First-principles data

pyrite-type GeN<sub>2</sub>, substitutional Ru on the Ge site (RuGe), 1 out of 16 by r²SCAN -> cell length a 4.696 angstrom, mean distance between the dopant and its 6 nearest neighbours 2.035 angstrom, relative change in volume per atom 0.849 %
tetragonal Ta<sub>4</sub>Ru(110) [I4/m], film thickness 10.2 Å by HSE06 -> D(E) averaged from about 0.2 eV below to about 0.2 eV above E<sub>F</sub> 0.751 states/eV per atom
PtPdZn4 [C2/m], (110) surface, 13.4 Å film by optB86b-vdW -> D(E) averaged from about 0.2 eV below to about 0.2 eV above E<sub>F</sub> 0.333 states/eV per atom
monoclinic SrCuInSe<sub>3</sub> [P2<sub>1</sub>/m] by PBEsol+D3(BJ) (remark: doubtful: the gap is so narrow that the bands may be crossed or inverted) -> calculated VBM–CBM gap 0.1 eV
Cs3Rb2I5 [C2/m], (100) surface, 7.6 Å film by PBEsol -> CBM depth below vacuum 1.9 eV
monoclinic H<sub>3</sub>GaNF<sub>3</sub> [C2], substitutional Zn on the Ga site (ZnGa), 1 out of 6 by r²SCAN -> substitutional energy 3.7 eV
trigonal BaSrZn<sub>2</sub>SiSn [P3m1] by vdW-DF2 -> D(E) averaged from about 0.2 eV below to about 0.2 eV above E<sub>F</sub> 0.258 states/eV per atom
K2RbAg3O6 [P2/m] by RPA@r2SCAN -> mixing energy relative to RbAgO<sub>2</sub> and KAgO<sub>2</sub> in the Pmmm structure 3.474 meV atom⁻¹
Cu5Al2Si [I4/mmm], (100) surface, 7.5 Å film by MACE-MPA-0 (machine-learned potential) -> surface energy σ 1.1 J/m^2
BaSe2S [P-421m], (100) surface, 14.1 Å film by PBEsol+D3(BJ) (remark: doubtful: it includes the strain energy of another functional's geometry) -> surface energy σ 0.6 J/m^2
tetragonal MnAuZn<sub>6</sub> [P4/mmm], substitutional Ag on the Zn site (AgZn) (next to 4 Mn and 8 Zn), x_Ag = 16.7% by PBEsol -> cell length a 4.011 angstrom, cell parameter along the c axis 7.173 angstrom, mean distance between the dopant and its 12 nearest neighbours 2.726 angstrom, relative change in volume per atom 3.722 %
BaSr2Si3O9 [R3m] by SevenNet-l3i5+D3(BJ) (machine-learned potential) -> E<sub>form</sub> -2.9 eV/atom
BaMgAuZn [R3m], (11-20) surface, 9.4 Å film by HSE12s+SOC -> calculated VBM–CBM gap 0.0 eV
SrMgPd2Ga [I-4m2], Zn substituting for Ga, 1 in 5 by PBEsol -> substitutional energy 0.4 eV
Ruddlesden–Popper Sr<sub>3</sub>Ti<sub>2</sub>O<sub>7</sub> by HSE06 -> average volume per atom 13 Å^3/atom; vs experiment: volume = 12.92 Å³/atom (diffraction)
cubic MgIn<sub>5</sub>O<sub>8</sub> [F-43m] by r²SCAN -> D(E) averaged from about 0.4 eV below to about 0.4 eV above E<sub>F</sub> 0.077 states/eV per atom
Gd2S3-type Sc<sub>2</sub>O<sub>3</sub> by HISS -> calculated min. direct gap 4.860 eV; vs experiment: Sc2O3 (Ia-3): band gap = 5.7 eV
rhombohedral SnHgSe<sub>2</sub> [R3m] by LDA -> Hill shear modulus 10.03 GPa, Hill Young's modulus E<sub>H</sub> 26.82 GPa, c<sub>11</sub> 46.82 GPa, c<sub>12</sub> 21.12 GPa, c<sub>13</sub> 18.35 GPa
tetragonal PdAu<sub>8</sub> [I4/mmm] by HSE06 (remark: doubtful: it includes the strain energy of another functional's geometry) -> E<sub>form</sub> -0.1 eV/atom
tetragonal LiYS<sub>2</sub> [I4<sub>1</sub>/amd], neutral Y on the Li site (YLi), 32-atom simulation cell, with respect to the elemental phases by PBEsol (remark: doubtful) -> energy of formation -1.1 eV
TiNbGe [P-62m] by PBEsol -> average volume per atom 16 Å^3/atom
tetragonal CdSiAs<sub>2</sub> [P-4m2], substitutional B on the Si site (BSi), 1 out of 8 by HSE06 -> substitutional energy 1.5 eV
La2Ir3Ga [R-3m], neutral Ga-on-Ir antisite, 24-atom cell, from the pure elements by PET-OMAD-S (machine-learned potential) -> energy of formation 0.0 eV
orthorhombic In<sub>3</sub>Ga<sub>5</sub>P<sub>7</sub>As [Pmm2], neutral In monovacancy (VIn) (site 1 of 3), 32-atom simulation cell, with respect to the elemental phases by PBEsol (remark: doubtful) -> energy of formation 3.9 eV